Computed values

formula; space group; functional; calculated smallest direct gap [eV]; experiment
LiKTe; P4/nmm; HSE06; 3.28; -
AuSiAs; Cc; HSE06; 0.87; -
Tl2O3; P21; HSE06; 0.35; Tl2O3 (avicennite, Ia-3): band gap 1.6 eV
cadmium aluminum selenide; Pmm2; HSE06; 1.83; CdAl2Se4 (I-4): band gap 3.08 eV (13 K, optical energy gap)
GdRbS2; R-3m; r²SCAN; 2.74; GdRbS2 (R-3m): band gap 3.86 eV (doped, band edge in photoluminescence excitation)
Ge2SeS; P21/m; HSE06; 1.57; Ge2SeS (alloy, Pnma): smallest direct gap 1.38 eV (polarised absorption and photoreflectance)
KSbO2; C2/c; HSE06; 2.82; -
Nb3TeI4Br3; P3m1; HSE06; 1.46; -